Simulation summary

GGA-PBEsol gives Pd3Pt3Fe2 (P4mm, No. 99) ((001) biaxial strain, ε = +1.6%) a density of states within about 0.2 eV of the Fermi energy of 1.065 states/eV per atom, a DOS spin polarization near EF of -41.22 %, a largest atomic spin magnetic moment of 3.225 μ_B and an average in-plane stress (tensile positive) of 3.776 GPa. HSE06@PBE gives Y2TaNbO8 (Immm) (at 5 GPa) a computed VBM–CBM gap of 4.39 eV. PET-MAD-S 1.6 (machine-learned potential) predicts that Hf3TiO8 (Cmmm, No. 65) has a V/N of 12.0 A^3/atom. HSE06 hybrid DFT gives LuBi2FeO6 (R-3) (at 20 GPa) a largest atomic spin magnetic moment of 0.882 μ_B. GGA-PBE gives Ba2MgB6O12 (R-3) (at 1.5 GPa) a V/N of 11.7 A^3/atom. As measured, Ba2MgB6O12 (R-3) at ambient pressure has a volume of 11.57 Å³/atom (293 K, diffraction). PBE0@PBE predicts that Cd2Ca2SbAsI2 (Fmm2, No. 42) (shear strain of +1.2% between the [001] and [100] directions) has a computed VBM–CBM gap of 2.38 eV. GGA-PBEsol gives Cu2CsBr3 (Cmcm, No. 63) a V/N of 27.9 A^3/atom. In the lab, it shows a volume of 29.52 Å³/atom (diffraction). GGA-PBEsol predicts that V2Sc2GeSi (P4mm, No. 99) (-1% strain applied along the [100] axis) has a density of states within about 0.2 eV of the Fermi energy of 0.979 states/eV per atom, a DOS spin polarization near EF of 2.60 % and a largest atomic spin magnetic moment of 0.164 μ_B. GGA-PBE gives half-Heusler CoMnSb a calculated density of 7.944 g/cm^3, a mean nearest-neighbor separation of 2.520 Å, a lattice parameter a of 5.819 Å and an average distance from the Co site to its 8 nearest neighbors of 2.520 Å. Experimentally, it has a = 5.9 Å (cubic fluorite-like). GGA-PBEsol gives Ru3W (Pmmm, No. 47) (remark: without LO-TO splitting) a top zone-centre optical mode of 206 cm-1. GGA-PBEsol gives NbTa3C4 (Pmmm, No. 47) (+1.5% uniaxial deformation along [001], cell otherwise fixed) (remark: doubtful: the k-mesh, or the interpolation on it, may be too coarse) a density of states within about 0.2 eV of the Fermi energy of 0.320 states/eV per atom. GGA-PBEsol predicts that TiZrHf2O8 (C222, No. 21) ((001) biaxial strain, ε = +3.6%) has a strain-induced change in total energy of 19.21 meV per atom and an average in-plane stress (tensile positive) of 6.503 GPa. GGA-PBEsol predicts that Co2Rh (C2/m, No. 12) (-2% strain applied along the [010] axis) has a V/N of 11.5 A^3/atom. GGA-PBEsol predicts that Ni6CoPt (R-3m, No. 166) has a formation energy of 0.09 eV/atom. r2SCAN meta-GGA gives Cd3Se2Te (P3m1, No. 156) a formation energy of -0.68 eV/atom. GGA-PBEsol gives CuTlO (Cmcm, No. 63) a formation energy of -0.45 eV/atom.